Benchmark for ScP (Fm-3m)

Density. Calculations give 3.57 g/cm³ with LDA. Measurements give 3.364 g/cm³ (X-ray), 3.365 g/cm³ (NaCl type, powder, x-ray density) and 3.28 g/cm³ (X-ray).

Lattice constant a. Calculations give 5.208 Å with LDA. Experiment gives 5.313 Å (NaCl type, powder) and 5.312 Å (NaCl type).

Volume. Calculations give 18.83 Å³/atom with PET-OMat-S (machine-learned potential), 18.86 Å³/atom with r²SCAN and 17.66 Å³/atom with LDA. Measurements give 18.74 Å³/atom (diffraction).